Calculated properties

formula & space group & system & method & remark & V/N [Å³/atom] & measured \\
\hline
monoclinic Sr4BiSbBr2 & P2/m & 1 + 1 superlattice & PET-OMat-S (machine-learned potential) & - & 38.4 & - \\
Ga2AlInPAs3 & Pm & 3 + 3 superlattice & DFT-r2SCAN & - & 23.4 & - \\
hexagonal HfZr6In & P-6m2 & - & DFT-r2SCAN & - & 22.9 & - \\
tetragonal Mn2AlIn & P4/mmm & - & rVV10 & - & 15.3 & - \\
monoclinic AgCuAlGaSe2Te2 & P2 & 2 + 2 superlattice & PET-OMat-S+D3(BJ) (machine-learned potential) & - & 25.6 & - \\
tetragonal MoPt2 & I4/mmm & - & DFT-HSE06 & - & 15.0 & MoPt2 (Immm): volume = 14.77 Å³/atom (diffraction) \\
trigonal NaAgCdSeS & P3m1 & 2 + 2 superlattice & DFT-r2SCAN & - & 22.9 & - \\
orthorhombic ScRuGa & Imma & - & DFT-HSE06 & - & 16.4 & - \\
TaW3 & Fm-3m & - & DFT-HSE06 & - & 16.2 & - \\
Nb4Se3S3 & P-1 & 2 + 2 superlattice & DFT-PBEsol & - & 18.5 & - \\
Sc3BiS2 & Immm & - & DFT-r2SCAN & - & 20.9 & - \\
antiperovskite Ca3SnO & - & - & DFT-PBEsol & - & 21.9 & volume = 22.59 Å³/atom (diffraction) \\
trigonal AlAg & P-3m1 & 4 + 4 superlattice & DFT (LDA) & - & 16.0 & AlAg (R-3m): volume = 17.18 Å³/atom (diffraction) \\
tetragonal TlRbLi2Se2 & P4mm & - & MACE-MPA-0 (machine-learned potential) & - & 26.7 & - \\
hexagonal SrNiCuGe & P6_3mc & - & DFT-PBEsol & - & 19.3 & - \\
Si & P43212 & - & TPSS & - & 18.0 & Si (Fd-3m): volume = 20.02 Å³/atom (diffraction) \\
RhAuCd2In2 & P4mm & 1 + 1 superlattice & PET-MAD-S 1.6 (machine-learned potential) & - & 22.5 & - \\
hexagonal Ru2BC & P-6m2 & 2 + 2 superlattice & DFT-PBEsol & - & 9.8 & - \\
monoclinic AuSF & C2/m & - & HSE06+D3(BJ) & - & 17.8 & - \\
trigonal In2As2TeSSe4 & P3m1 & 1 + 1 superlattice & r²SCAN+rVV10 & - & 24.9 & - \\
tetragonal TaAu3Zn2 & P4/mmm & - & DFT-r2SCAN & - & 16.2 & - \\
monoclinic Co2V2Se3S3 & Pm & 1 + 1 superlattice & MACE-MPA-0 (machine-learned potential) & - & 16.9 & - \\
orthorhombic ZrTiPd4 & Cmmm & - & MACE-MPA-0 (machine-learned potential) & - & 16.7 & - \\
TaNbIr6 & P-3m1 & 2 + 2 superlattice & mBEEF & - & 14.3 & - \\
orthorhombic NbVMoAl & Ama2 & - & DFT-r2SCAN & - & 15.5 & - \\
tetragonal Nb2Cu & I4/mcm & - & SevenNet-l3i5 (machine-learned potential) & - & 16.3 & - \\
cubic AlCo2 & Fd-3m & - & DFT-PBEsol & - & 11.7 & - \\
trigonal VMo2 & P-3m1 & - & DFT-PBEsol & - & 14.5 & - \\
orthorhombic V5Pt & Cmmm & - & DFT-HSE06 & - & 13.2 & - \\
HfTiNb4 & C2/m & 2 + 2 superlattice & DFT-HSE06 & doubtful: this method may have relaxed the cell to another structure than the given one & 18.5 & - \\
trigonal Y2CuAgO4 & P-3m1 & 2 + 2 superlattice & DFT-r2SCAN & - & 15.9 & - \\
tetragonal La2Rh4Si4ON & P4/mmm & 1 + 1 superlattice & SevenNet-l3i5 (machine-learned potential) & - & 16.4 & - \\